DFT results

Calculations on tetragonal Sc2Ni2Sn in #127 with DFT (r2SCAN) yield a magnetization M of 0.0 μ_B/atom.
With DFT (PBEsol), we obtain for orthorhombic LaCoC2 in #38 an Allen–Dynes logarithmic average frequency of 25.4 meV and a λ × mean-squared phonon energy of 380 meV².
Calculations on wurtsalt ZnZrN2 in P3m1 with DFT (r2SCAN) yield a conduction-band effective mass of 1.40 m_0.
With DFT (r2SCAN), we obtain for RbZnVO4 in P31c a computed E_gap of 4.1 eV.
Calculations on rhombohedral Mo3P2S2 in #160 with DFT (r2SCAN) yield a cell volume per atom of 16 Å3/atom.
Calculations on VSbO4 in P21/m with G0W0@r2SCAN yield a lowest direct E_g^QP (G0W0 from r2SCAN) of 3.99 eV and a lowest direct bandgap relative to the fundamental bandgap (one-shot GW from r2SCAN) of 0.23 eV.
With DFT (r2SCAN), we obtain for SrO2 in I4/mmm a cell volume per atom of 14 Å3/atom. In experiments on it, the volume is 13.76 Å³/atom (diffraction).
Calculations on rhombohedral Sn3Se2Br2 in #166 with hybrid DFT (HSE06) yield a computed E_g^dir of 0.68 eV.
With r2SCAN+rVV10, we obtain for cubic KAsF6 (potassium hexafluoroarsenate) in #216 a cell volume per atom of 16 Å3/atom. When KAsF6 (R-3) is measured, the volume is 14.17 Å³/atom (291 K, diffraction).
Calculations on cubic Ag6CdZn in #225 with PBEsol, quasi-harmonic to first order yield a PBEsol coefficient of linear thermal expansion (CLTE) at 300 K, averaged over the three axes of 19.2 10⁻⁶/K and a mode-averaged Grüneisen parameter at 300 K calculated with the PBEsol functional of 2.59.
Calculations on trigonal SrCd2P2 in #164 with DFT (r2SCAN) yield a magnetization M of 0.0 μ_B/atom.
Calculations on tetragonal AgAuAl2Se4 in #82 with DFT (r2SCAN) yield a magnetization M of 0.0 μ_B/atom.
With DFT (PBEsol), we obtain for monoclinic NaTiO(PO4) in #9 a formation energy per atom of -2.6 eV per atom.
With r2SCAN+D3, we obtain for L-SbOF in Pnma a magnetization M of 0.0 μ_B/atom.
Calculations on trigonal ScAlCO in #156 with DFT (r2SCAN) yield a calculated density of 3.58 g/cm^3, a decomposition energy ΔE_d (compound minus competing phases) of 11 meV/atom and a cohesive energy (E_coh) of 6.44 eV per atom.
With DFT (r2SCAN), we obtain for tetragonal OsIrAlB2 in #129 a formation energy per atom of -0.4 eV per atom.